compound, space group, case, theory, remark, result, measured
Ga4Sc3AlP8, Fmm2, -, DFT-PBEsol, -, ΔEf -0.56 eV/atom, -
AgAuS, Cmcm, -, DFT-PBEsol, -, theoretical band-gap energy 0.39 eV, -
Sc2AlInN4, Cm, -, DFT-PBEsol, -, average distance d_avg from In to the 6 nearest atoms 2.289 angstrom; average distance d_avg from Al to the 6 nearest atoms 2.126 angstrom, -
B1 RbCl, -, "(001)-oriented surface, 9.8 Å film", DFT-PBEsol, -, CBM depth below vacuum 1.25 eV, "RbCl (Fm-3m): electron affinity 0.5 eV (film, photoelectric yield with synchrotron radiation)"
BaSbBr, Fdd2, "(010)-oriented surface, 5.1 Å film", DFT-PBEsol, -, theoretical smallest direct gap 0.921 eV, -
ScAlN2, Pmmn, -, PET-OMat-S+D3(BJ) (machine-learned potential), -, VRH shear modulus G 162.0 GPa; Young's modulus (Voigt–Reuss–Hill average) 394.2 GPa; Poisson's ratio (Hill) 0.217; longitudinal sound speed in the polycrystalline material 10.28 km s⁻¹; transverse sound velocity vt of the polycrystalline aggregate 6.183 km s⁻¹; Debye temperature ΘD from the average sound velocity 951.6 K, -
Pb4SnSeTe4, R3m, -, PET-OMAD-S (machine-learned potential), -, VRH shear modulus G 20.35 GPa; Young's modulus (Voigt–Reuss–Hill average) 52.64 GPa; elastic constant C11 70.19 GPa; elastic constant C12 22.46 GPa; elastic constant C13 36.11 GPa; elastic constant C33 52.45 GPa, -
GaAl2AsSb2, Imm2, "(010) surface, 12.7 Å film", DFT-PBEsol, -, CBM depth below vacuum 4.34 eV, -
orthorhombic CrVO4, -, "(110)-oriented surface, 9.3 Å film", DFT-PBE, -, VBM depth below vacuum 4.98 eV, -
Si6CGe5, Pmm2, "Sb substituting for Si (site 2 of 4), 1 in 12", WC, doubtful, total magnetization of the cell 0.448 Bohr magnetons; highest spin magnetic moment among all atomic sites 0.102 Bohr magnetons, -
Bi2Sb2S3Te3, Cm, "two-dimensional (2D) nanosheet, 1 layer", HSE06@PBE, -, theoretical smallest direct gap 1.420 eV, -
Ta3Nb3C2N4, Cm, "neutral N vacancy (V_N) (site 3 of 4), 36-atom cell, from the pure elements", PET-MAD-S 1.6 (machine-learned potential), -, energy of formation 2.12 eV, -
Ga4Al2As5P, P1, -, DFT-PBEsol, -, electron effective mass 0.16 m0, -
ScCu2AlO4, C2/m, "neutral Al on the Sc site (Al_Sc), 32-atom cell, from the pure elements", DFT-PBEsol, -, energy of formation 1.14 eV, -
TiAu2, -, "(001) film, about 13 Å thick, with Ag for the outermost Au", DFT-PBEsol, -, avg. NN distance rNN 2.792 angstrom; vertical height h between the lowest and highest atoms 11.52 angstrom; minimum distance d_min from a substitution site to any atom in the rest of the slab 2.861 angstrom, -
Co2ZnGe, Fm-3m, "(110)-oriented surface, 8.0 Å film", DFT-PBE, -, vacuum work function 4.84 eV, -
KCl, -, "(110) thin film, about 11 Å thick, with Ag for the outermost K", DFT (r2SCAN), -, theoretical band-gap energy 2.83 eV, -
In2GaAs3, I-4m2, "(100)-oriented surface, 8.4 Å film", hybrid DFT (HSE06), -, theoretical band-gap energy 1.56 eV, -
PbFCl-type SrFBr, -, "(100)-oriented surface, 4.2 Å film", DFT (r2SCAN), -, CBM depth below vacuum 1.90 eV, -
In2Ga3As5, R3m, "(11-20)-oriented surface, 6.2 Å film", r2SCAN+D3(BJ), doubtful: it includes the strain energy of another functional's geometry, surface energy 0.78 J m-2, -
KRb3Ta4O12, Cm, -, DFT-PBEsol, doubtful, orientationally averaged effective hole mass (harmonic average) 5.438 m0, -
YPtGa3, I-4m2, "neutral Pt vacancy (V_Pt), 25-atom cell, from the pure elements", DFT-PBEsol, -, energy of formation 1.92 eV, -
HgZnS2, P63mc, "(10-10)-oriented surface, 10.2 Å film", hybrid DFT (HSE06), -, theoretical band-gap energy 1.66 eV, -
RuAsP, Pmn21, -, DFT (LDA), -, electron effective mass 0.70 m0, -
CdHgSSe, R3m, "(11-20)-oriented surface, 4.2 Å film", DFT-PBEsol, -, CBM depth below vacuum 4.05 eV, -
Pb4SnSe5, I4/mmm, -, SevenNet-l3i5 (machine-learned potential), -, average volume per atom 29.7 A^3/atom, -
fcc Cu, -, "(111)-oriented surface, 10.3 Å film", PBE+D3, -, theoretical band-gap energy 0.00 eV, "bulk Cu (Fm-3m): band gap 0 eV (a metal, no gap)"
AgCuO4, Imma, -, PBE+D3(BJ), -, electronic density of states near the Fermi level (within about 0.4 eV) 0.639 states/eV per atom, -
PbFCl-type SrFCl, -, "(100)-oriented surface, 8.3 Å film", vdW-DF2, doubtful: it includes the strain energy of another functional's geometry, surface energy 0.62 J m-2, -
LaSO, Cmce, "(110)-oriented surface, 5.4 Å film", PBEsol+D3(BJ), -, VBM depth below vacuum 3.87 eV, -
SnBiSbTe4, R3m, "two-dimensional (2D) nanosheet, 2 layers", rev-vdW-DF2, doubtful, CBM depth below vacuum 4.59 eV, -
L12 Fe3Pd, -, "(111)-oriented surface, 8.6 Å film", DFT-PBE, -, electronic density of states near the Fermi level (within about 0.2 eV) 1.210 states/eV per atom; spin polarization near the Fermi level -78.49 %; highest spin magnetic moment among all atomic sites 2.905 Bohr magnetons, -